First-principles data

| Crystal | Symmetry | Case | Functional | Remark | Result | measured |
|---|---|---|---|---|---|---|
| Sn$_{3}$S$_{4}$Se$_{2}$ | P3m1 | - | rVV10 | - | volume 24.7 Å3/atom | - |
| AlBiO3 | C2/m | +2% biaxial strain in the (001) plane | MS1 | - | strain energy E$_{s}$ 4.524 meV per atom; average in-plane normal stress (+ tensile, − compressive) 3.361 GPa | - |
| ferroelectric LiNbO3 | R3c | -1.2% uniaxial strain along [0001] | PET-OMat-S (machine-learned potential) | - | volume 11.0 Å3/atom | unstrained LiNbO3 (R3c): volume 10.61 Å³/atom (293 K, diffraction) |
| Mn5Ge | P-3m1 | - | revTPSS | doubtful: it includes the strain energy of another functional's geometry | enthalpy of formation 0.28 eV atom⁻¹ | - |
| Cs2SeI4 | I4/mmm | -2.4% biaxial strain in the (001) plane | GGA-PBEsol | - | volume 48.0 Å3/atom | - |
| rock salt sodium bromide | Fm$\bar{3}$m | uniaxial strain ∥ [110]: +2% | PET-OMAD-S+D3(BJ) (machine-learned potential) | - | volume 24.7 Å3/atom | unstrained NaBr (Fm-3m): volume 26.64 Å³/atom (diffraction) |
| In$_{3}$Ga$_{2}$B$_{2}$N$_{7}$ | R3m | - | PET-OMAD-S (machine-learned potential) | - | enthalpy of formation -0.09 eV atom⁻¹ | - |
| palladium monosilicide | Pm$\bar{3}$m | - | PET-MAD-S 1.6 (machine-learned potential) | - | volume 13.9 Å3/atom | PdSi (Pnma): volume 14.51 Å³/atom (diffraction) |
| TiRhCuGa | F$\bar{4}$3m | - | BEEF-vdW | - | volume 14.3 Å3/atom | - |
| ordered HgS$_{0.5}$Se$_{0.5}$ | I$\bar{4}$2d | - | HSEsol | - | computed E$_{gap}$ 0.00 eV | - |
| Cs$_{2}$Rb$_{2}$NaAg$_{3}$S$_{4}$ | Fmm2 | - | HSEsol | - | computed minimum direct band gap 2.028 eV | - |
| YScZnAg | F-43m | - | PET-OMat-S (machine-learned potential) | - | lowest zone-centre optic mode frequency (negative when imaginary) 83.67 cm-1 | - |
| GaB$_{4}$P$_{4}$Sb | I$\bar{4}$ | - | GGA-PBEsol | without LO-TO splitting | highest Γ-point phonon frequency 738 cm-1 | - |
| KBTiO$_{4}$ | I$\bar{4}$ | - | GGA-PBEsol | doubtful: the cell is unstable against strain in DFT | elastic stiffness constant C$_{11}$ 116.6 GPa; elastic stiffness constant C$_{12}$ 16.90 GPa; elastic stiffness constant C$_{13}$ 35.79 GPa; elastic stiffness constant C$_{33}$ 112.0 GPa | - |
| HfTaN | Pmn21 | - | HSE12s+SOC | - | electronic density of states near the Fermi level (within about 0.2 eV) 0.166 states/eV per atom | - |
| Ni$_{2}$CuIn | P4/mmm | - | SevenNet-0 (machine-learned potential) | - | arithmetic mean of the Voigt and Reuss shear moduli 40.56 GPa; Hill-averaged Young's modulus 111.4 GPa; energy relative to the I4/mmm phase 15.65 meV per atom; VRH Poisson's ratio 0.373; longitudinal wave velocity of the polycrystalline aggregate 4.662 km/s; isotropic aggregate V$_{S}$ 2.099 km/s | - |